crystal  space group  system  method  remark  result  measured
Mg$_8$Sn$_7$GeAs$_{16}$  I$\bar{4}$, #82  -  HSEsol  -  computed energy band gap 1.3 eV  -
Ti(CO3)2  Pa-3  -  HSE06  -  computed direct band gap 3.88 eV  -
Ba$_3$Ga$_3$N$_5$  C2/c, #15  -  r2SCAN  -  density ρ 5.99 g/cm^3; decomposition energy (negative if stable) 8 meV per atom; atomization energy per atom 4.21 eV/atom  density 6.004 g/cm³ (monoclinic, calculated from X-ray cell)
Zr$_3$PbC(111) slab  Pm$\bar{3}$m, #221  -  r2SCAN  -  surface energy 1.6 J/m2  -
Nb$_7$Ru$_6$B$_8$(32$\bar{5}$0) slab  P6/m, #175  -  r2SCAN  -  surface energy 3.2 J/m2  -
RbAgO  I4/mmm  -  r2SCAN  -  hole polaron level depth (ε$_{pol}$ − E$_{VBM}$) 0.49 eV; self-trapped hole (STH) binding energy 0.152 eV  -
Ti$_3$AlB$_4$  P$\bar{6}$m2, #187  -  PBEsol  -  shear modulus 174 GPa; modulus of elasticity 401 GPa  -
Y$_{16}$CuW$_7$O$_{48}$  P1, #1  -  r2SCAN  the magnetic order is undecided  net magnetization 0.0 Bohr magnetons per atom  -
CrB-type NbB(010) slab  -  -  r2SCAN  -  H adsorption energy (r2SCAN) -0.99 eV; N adsorption energy (r2SCAN) -2.90 eV; difference in adsorption energies (H minus N) at the r²SCAN level 1.907 eV  -
rock-salt SrTe  Fm$\bar{3}$m, #225  -  r2SCAN  -  computed direct band gap 2.91 eV  smallest direct gap 3.6 eV (optical spectroscopy)
Rb$_2$AgHg$_2$Cl$_8$  C2/m, #12  -  HSE06  -  computed direct band gap 1.69 eV  -
Sr$_3$Ga$_2$O$_6$  P1, #1  -  r2SCAN  -  formation energy from the elements -2.6 eV/atom  -
Cd4Se3S  Pmn21  (010) surface  r2SCAN+rVV10  -  surface energy 0.5 J/m2  -
Zr$_2$CdC  P6$_3$/mmc, #194  -  r2SCAN  -  density ρ 6.93 g/cm^3; decomposition energy (negative if stable) 29 meV per atom; atomization energy per atom 5.64 eV/atom; Fermi-level density of states 0.53 per eV per atom  -
perovskite DyRhO$_3$(111) slab  -  -  r2SCAN  may be polar  surface energy 2.0 J/m2  -
Er3Cu4Si4  Immm  -  r2SCAN  -  ΔE for the lowest-energy site swap of two unlike atoms 1.48 eV  -
La$_2$Ir$_4$ZnGe$_3$  P$\bar{4}$m2, #115  -  r2SCAN  -  cell volume per atom 19 Å^3/atom  -
alpha-W$_2$C(01$\bar{1}$1) slab  P$\bar{3}$m1, #164  -  r2SCAN  -  surface energy 1.8 J/m2  -
ZnAlSbTe  R3m  (11-20) surface  r2SCAN+rVV10  -  depth of the conduction band minimum below the vacuum level in semilocal DFT 3.52 eV; ionization energy (IE) calculated with a semilocal XC functional 5.15 eV  -
Ba$_8$Sr$_7$MoO$_4$(O$_2$)$_{14}$  P1, #1  -  r2SCAN  -  density ρ 4.97 g/cm^3; decomposition energy (negative if stable) 114 meV per atom; atomization energy per atom 4.68 eV/atom  -
InAl$_2$Sb$_3$(101) slab  Cc, #9  -  r2SCAN  -  surface energy 0.6 J/m2  -
Ta$_2$N  P$\bar{3}$1m, #162  single zirconium impurity atom  r2SCAN  -  enthalpy of dissolution per Zr atom -0.99 eV; Zr solution enthalpy at saturation 0.21 eV; Zr impurity relaxation volume Ω$_{rel}$ 3.2 Å3  -
Bi2OF4  C2/c  -  HSE06  -  computed direct band gap 5.81 eV  -
BaHf$_4$N$_6$  Cmcm, #63  -  r2SCAN  -  formation energy from the elements -1.7 eV/atom  -
Ge$_2$SiSe$_6$  C2/c, #15  -  r2SCAN+rVV10  -  formation energy from the elements -0.3 eV/atom  -
Mg$_5$Ta$_3$N$_8$  R$\bar{3}$m, #166  -  r2SCAN+rVV10  -  K$_0$ 216 GPa  -
TlBrF(100) slab  Pm, #6  -  r2SCAN+rVV10  may be polar  surface energy 0.2 J/m2  -
ZrTaSe$_4$  P2/m, #10  -  r2SCAN  -  cell volume per atom 25 Å^3/atom  -
Zr$_6$Ga$_2$C  P2$_1$/c, #14  -  PBEsol  -  density ρ 6.73 g/cm^3; decomposition energy (negative if stable) 99 meV per atom; Fermi-level density of states 1.01 per eV per atom  -
AgTe5  Cmcm  -  r2SCAN  -  formation energy from the elements 0.0 eV/atom  -
Cd$_2$InBi$_5$(10$\bar{1}$) slab  Cm, #8  -  RPBE  perhaps lowered by a distortion  surface energy 0.1 J/m2  -
perovskite SrTaO$_2$N  -  -  G0W0 with spin-orbit coupling  -  computed energy band gap 2.1 eV  optical gap 2.2 eV (perovskite, diffuse reflectance)